DFT results

Task: estimate the HSE06 hybrid DFT result for tetragonal Al5 As1 P4 (I-4, no. 82) (at 1.5 GPa).
Answer: computed direct gap E_g,dir 2.648 eV

Task: estimate the PBE0 result for triclinic Zn3V2O8 (trizinc divanadate) (P-1, no. 2).
Answer: computed direct gap E_g,dir 5.234 eV
Experiment gives Zn3V2O8 (Cmce) a band gap of 2.96 eV (powder, UV-vis absorption edge with integrating sphere).

Task: estimate the r2SCAN meta-GGA result for cubic Al2 Mn1 V1 (F-43m, no. 216) (-2% uniaxial strain along [110]).
Answer: computed direct gap E_g,dir 0.539 eV

Q: What does HSE06 hybrid DFT give for orthorhombic Fe1 In2 Ru1 Sc2 (Amm2, no. 38) (+3.6% uniaxial strain along [100], other dimensions held)?
A: The computed direct gap E_g,dir is 0.823 eV, the E_strain is 15.90 meV per atom and the uniaxial stress σ (positive in tension) is 7.668 GPa.